Calculated properties

Compound; Symmetry; Case; Functional; Volume [Å³/atom]; lab value
BaCu2SiP3; Ama2, no. 40; non-spin-polarized; DFT-r2SCAN; 19.4; -
BiFeO3; Cm, no. 8; -; DFT-r2SCAN; 13.5; BiFeO3 (R3c): volume 12.47 Å³/atom (295 K, diffraction)
Tl2WO4; C2/m, no. 12; -; DFT-PBE; 21.8; -
YHS; P63/mmc; -; HSEsol; 14.6; -
RaAlSiH; P6_3mc, no. 186; -; r2SCANh; 22.5; -
AgHCl3; Pnma, no. 62; -; DFT-PBEsol; 21.1; -
Cs2AgH3; P2_1/c, no. 14; -; DFT-r2SCAN; 26.9; -
K3AlF6; Fm-3m, no. 225; -; r2SCAN0; 15.4; -
Ag2O; C2/m, no. 12; non-spin-polarized; DFT-PBE; 15.1; Ag2O (Pn-3m): volume 17.98 Å³/atom (diffraction)
K3W2Cl9; R3, no. 146; -; DFT-r2SCAN; 26.2; K3W2Cl9 (P63/m): volume 25.86 Å³/atom (diffraction)
ThBeC; Cmcm, no. 63; -; rev-vdW-DF2; 16.5; -
LiTaMoO6; P42nm; -; r2SCAN+rVV10; 11.0; -
SbBrCl2; Pnma, no. 62; -; r2SCAN+rVV10; 29.8; -
K2Li2GeS4; C222, no. 21; -; DFT-HSE06; 22.8; -
VRuBe2; Fm-3m, no. 225; -; DFT-r2SCAN; 10.7; -
GdAs; Fm-3m, no. 225; -; DFT-PBE; 25.6; volume 25.08 Å³/atom (diffraction)
MnWI5; Cmme, no. 67; -; r2SCAN+U+rVV10; 40.0; -
Be9AlC5; R-3m, no. 166; -; DFT-r2SCAN; 7.4; -
As2Te3; Cm; -; rev-vdW-DF2; 29.6; As2Te3 (C2/m): volume 28.45 Å³/atom (diffraction)
GaI3; I-42m; -; r2SCAN+D4; 44.3; GaI3 (P21/c): volume 41.08 Å³/atom (diffraction)
La2PtSi3; Fddd; -; DFT-r2SCAN; 22.0; -
Rb2MoBr4; P4/mmm, no. 123; -; r2SCAN+U; 39.1; -
Lu2NiBC2; P4/nmm, no. 129; -; DFT-r2SCAN; 12.5; -
AlSbO3; R-3, no. 148; -; r2SCAN+rVV10; 13.9; -
RuTcBr6; P-31m, no. 162; -; r2SCAN+rVV10; 27.2; -
BaPb2F6; Pnma, no. 62; -; HSEsol; 16.2; -
Ba2UVO6; Fm-3m, no. 225; -; DFT-r2SCAN; 14.6; -
CaIrN; P2_13, no. 198; -; DFT-PBE; 15.2; -
NaMo4O6; P4/mbm; -; DFT-r2SCAN; 11.8; -
KNaS; P-43m, no. 215; -; r2SCAN+rVV10; 27.8; -
2H-MoTe2; -; -; DFT-r2SCAN; 27.0; volume 24.96 Å³/atom (diffraction)
GdURu6C2; Fm-3m; -; DFT-r2SCAN; 14.2; -